formula, space group, system, method, result, expt.
Sn2GeSiSe8, Cmm2, -, PBEsol, density 5.436 g/cm³; mean distance to the nearest neighbour 2.516 Å; lattice constant a 8.743 Å; lattice constant b 8.800 Å; lattice constant c 7.702 Å; mean distance from the Se site to its first shell of neighbours 2.589 Å, -
hafnium tantalum niobium nitride (HfTaNbN3), I4mm, -, PBEsol, density 12.66 g/cm³; mean distance to the nearest neighbour 2.171 Å; lattice constant a 3.122 Å; lattice constant c 13.31 Å; mean distance from the N site to its 6 nearest neighbours 2.213 Å, -
lead bromide (PbBr2), P42/mnm, -, PBE, density 5.116 g/cm³; mean distance to the nearest neighbour 3.064 Å; lattice constant a 7.180 Å; lattice constant c 4.621 Å; mean distance from the Br site to its 3 nearest neighbours 3.064 Å, PbBr2 (Pnma): density = 6.66 g/cm³
tungsten silicide (WSi2), P6/mmm, -, PBE, density 9.414 g/cm³; mean distance to the nearest neighbour 2.536 Å; lattice constant a 4.343 Å; lattice constant c 2.592 Å; shortest distance from W to another atom 2.592 Å, "WSi2 (C11b, I4/mmm): density = 9870 kg/m³"
tetragonal SrSnO3, -, at 2.5 GPa, r²SCAN, density 6.438 g/cm³; mean distance to the nearest neighbour 2.154 Å; shortest distance from Sn to another atom 2.043 Å, "SrSnO3 (orthorhombic, Pnma) at ambient pressure: density = 6.56 g/cm³ (powder, X-ray density)"
ordered PtGe0.25Si0.75, Pm, -, PBEsol, density 12.78 g/cm³; mean distance to the nearest neighbour 2.430 Å; lattice constant a 5.630 Å; lattice constant b 3.628 Å; lattice constant c 5.961 Å; β of the conventional cell 90.17 °, -
bismuth gallium oxide (BiGaO3), R3c, -, PBEsol, density 9.004 g/cm³; mean distance to the nearest neighbour 2.014 Å; lattice constant a 5.525 Å; lattice constant c 13.68 Å; shortest distance from Bi to another atom 2.311 Å, -
barium zinc antimonide (Ba2ZnSb2), Ibam, -, PBEsol, density 5.598 g/cm³; mean distance to the nearest neighbour 2.983 Å; lattice constant a 7.134 Å; lattice constant b 14.05 Å; lattice constant c 6.910 Å; mean distance from the Sb site to its 2 nearest neighbours 2.756 Å, "a = 7.192, b = 14.133, c = 6.96 Å (200 K, diffraction, on the paper's own axes)"